Calculated properties

Within HSE06 hybrid DFT, As replacing Si in dimagnesium silicate (Mg2SiO4) (Cmc2_1) (sublattice concentration 1/6) is found to have a cell parameter a of 2.804 Å, a b-axis length of 9.457 Å, a lattice constant c of 9.396 Å, a mean distance between the dopant and its 6 nearest neighbours of 1.980 Å and a lattice volume change on a per-atom basis of 2.955 %. CoLaNiP2 (I-4m2) was studied in r2SCAN meta-GGA, where its cell parameter a equals 3.808 Å, its lattice constant c equals 11.12 Å, its crystallographic density Dx equals 6.557 g/cc, its average nearest-neighbor distance equals 2.416 Å and its shortest interatomic distance d_min equals 2.235 Å. Within r2SCAN meta-GGA, AgAuRhY (Pmmm) is found to have a cell parameter a of 3.997 Å, a b-axis length of 4.107 Å and a lattice constant c of 4.420 Å. Within DFT (PBEsol), P replacing As (site 3 of 3) in As4Au3Ba2Cu (C222) (sublattice concentration 1/12) is found to have a cell parameter a of 6.458 Å, a b-axis length of 6.463 Å, a lattice constant c of 10.36 Å, a mean distance between the dopant and its 5 nearest neighbours of 2.452 Å and a lattice volume change on a per-atom basis of -0.705 %. In experiments on FeSb2 (Pnnm), a = 5.833, b = 6.538, c = 3.197 Å (diffraction, on the paper's own axes) and the density is 8.154 g/cm³ (loellingite, 298 K). Within DFT (PBEsol), iron diantimonide (FeSb2) (Pnnm) is found to have a cell parameter a of 5.774 Å, a b-axis length of 6.429 Å, a lattice constant c of 3.119 Å, a crystallographic density Dx of 8.588 g/cc, an average nearest-neighbor distance of 2.525 Å and a shortest interatomic distance d_min of 2.525 Å. As substituting for O (site 2 of 2) in NaHgPO4 (Cmcm) (1 in 16) was studied in r2SCAN meta-GGA, where its cell parameter a equals 5.966 Å, its b-axis length equals 9.385 Å, its lattice constant c equals 6.871 Å, its ⟨dNN⟩ at the dopant site equals 2.267 Å and its lattice volume change on a per-atom basis equals 7.880 %. dimagnesium silicide (Mg2Si) (Pnma) was studied in r2SCAN meta-GGA, where its cell parameter a equals 6.996 Å, its b-axis length equals 4.195 Å and its lattice constant c equals 7.991 Å. Measurements on Rb2CdO2 (Pbcn) find a = 10.45 Å (X-ray diffraction, on the paper's own axes). Within r2SCAN meta-GGA, Rb2CdO2 (Pbcn) is found to have a cell parameter a of 10.61 Å, a b-axis length of 6.394 Å, a lattice constant c of 6.294 Å, a crystallographic density Dx of 4.907 g/cc, an average nearest-neighbor distance of 2.434 Å and a shortest interatomic distance d_min of 2.202 Å.